LaYBr3Cl3 (space group P-6), +2.25% biaxial strain in the (0001) plane by DFT-r2SCAN (remark: doubtful) -> directionally averaged hole effective mass (harmonic mean) 1.104 m₀
Mn2PI (space group R-3m) by DFT-PBEsol -> magnetization M 0.00 μB/atom
MgSn3Se4 (space group Pmmm), at 4.5 GPa by rev-vdW-DF2 -> ρ_calc 5.990 g/cm3, average nearest-neighbor distance 2.791 Å, average Se-site bond length (4 nearest neighbors) 2.862 Å
PbSiGe2 (space group R3m), +2.4% uniaxial strain along [0001] by DFT-PBE -> atomic volume 27.6 Å3/atom
La2RuAlO6 (space group P4/mmm), at 16 GPa by AM05 -> average DOS within approximately ±0.2 eV of the Fermi level 0.263 states/eV per atom
GeSb2Te4 (space group I-4m2) by PET-OMAD-S (machine-learned potential) -> atomic volume 30.6 Å3/atom
cubic cesium lead bromide (space group Pm-3m), -1.5% uniaxial strain along [110] by GW (G0W0 from PBE) -> calculated lowest direct band-gap energy E_dir 2.311 eV
B2NP (space group P-6m2), at 4 GPa by DFT (LDA) -> directionally averaged hole effective mass (harmonic mean) 0.086 m₀
Li3SI (space group R3) by PBE+D3(BJ) -> directionally averaged hole effective mass (harmonic mean) 0.710 m₀, Hill-averaged shear modulus GH 14.08 GPa, E_VRH 36.63 GPa, elastic modulus C11 54.41 GPa, elastic modulus C12 14.31 GPa
potassium fluoride (KF) (space group Fm-3m) by DFT (LDA) (remark: without LO-TO splitting) -> highest optical phonon frequency at Γ 212 cm-1; vs experimental value: highest zone-centre phonon = 185.8 cm⁻¹
MoSSe (space group P3m1) by TPSS -> calculated energy band gap 0.00 eV; vs experimental value: MoSSe (Janus 1H monolayer, P3m1): optical gap = 1.75 eV (monolayer, 77 K, photoluminescence)
TiPtSi (space group Pnma), +2% biaxial strain in the (010) plane, other dimensions held by PET-MAD-S 1.6 (machine-learned potential) (remark: without LO-TO splitting) -> highest optical phonon frequency at Γ 398 cm-1
Pb2Si3C2Ge3 (space group R3m) by DFT (LDA) (remark: doubtful: it includes the strain energy of another functional's geometry) -> E_form 0.53 eV/atom
H2HgSnO4 (space group Pmc21), +2% biaxial strain in the (001) plane by DFT-r2SCAN -> atomic volume 11.3 Å3/atom
SnGe6C (space group Pm) by DFT-PBE -> average C-site bond length (4 nearest neighbors) 2.187 Å
WN (space group F-43m), at 8 GPa by DFT-PBE -> average DOS within approximately ±0.2 eV of the Fermi level 0.898 states/eV per atom, average vF 4.909 10⁵ m/s, enthalpy per atom referenced to the WC-type polymorph 405.1 meV per atom
In3Ga3NAs5 (space group Pm), +0.8% uniaxial strain along [001] by PET-OMat-S (machine-learned potential) -> atomic volume 24.2 Å3/atom
CdGeP2 (space group R3m) by DFT (LDA) (remark: doubtful) -> average vF 3.710 10⁵ m/s
HfTiV2N4 (space group P2/m), +1% biaxial strain in the (001) plane by DFT-PBEsol -> d_max from V to its first coordination shell 2.115 Å, strain perpendicular to the (001) plane -0.826 %
α-calcium hydride, -2.4% biaxial strain in the (010) plane, other dimensions held by HSE06@PBE -> calculated energy band gap 4.13 eV
Ir2ZnB2 (space group I4/mmm), -3.6% biaxial strain in the (001) plane, other dimensions held by DFT-PBE -> average nearest-neighbor distance 2.186 Å, shortest Ir–X distance (X in the first shell) 2.128 Å, d_max from Ir to its first coordination shell 2.128 Å
LiPdAl2 (space group Fm-3m) by DFT-r2SCAN -> softest optical mode frequency at q = 0 (negative if unstable) 200.0 cm-1
KBiTi2O6 (space group P4/mmm), at 2.5 GPa by DFT-PBEsol (remark: doubtful) -> electron effective mass 0.68 m₀
CuCd4As3 (space group P-6m2) by DFT (LDA) -> average DOS within approximately ±0.2 eV of the Fermi level 0.329 states/eV per atom
copper gallium sulfide (CuGaS2) (space group P3m1), -3% biaxial strain in the (0001) plane by PET-MAD-S 1.6 (machine-learned potential) -> atomic volume 18.0 Å3/atom; vs experimental value: unstrained CuGaS2 (I-42d): volume = 18.72 Å³/atom (diffraction)
Al2TeSe (space group R3m) by RPBE (remark: doubtful: it includes the strain energy of another functional's geometry) -> E_form -0.50 eV/atom
C15 ScAl2 (space group Fd-3m), at 10 GPa by DFT-PBE -> average DOS within approximately ±0.2 eV of the Fermi level 0.588 states/eV per atom
ordered Au2In0.5Ga0.5 (space group C2) by DFT-PBE -> calculated energy band gap 0.00 eV
Zn2GeSiN4 (space group Pc), -2.4% uniaxial strain along [001] by DFT-PBEsol -> energy difference ΔE with respect to the unstrained lattice 5.646 meV per atom, uniaxial stress σ (positive in tension) -6.800 GPa
La2ScAlO6 (space group P4/mmm) by DFT-PBEsol -> directionally averaged hole effective mass (harmonic mean) 0.741 m₀
In5GaSb6 (space group Cm) by DFT-r2SCAN (remark: doubtful: it includes the strain energy of another functional's geometry) -> E_form -0.23 eV/atom
Cu2InAlSe4 (space group P-3m1) by DFT-PBE (remark: without LO-TO splitting) -> highest optical phonon frequency at Γ 336 cm-1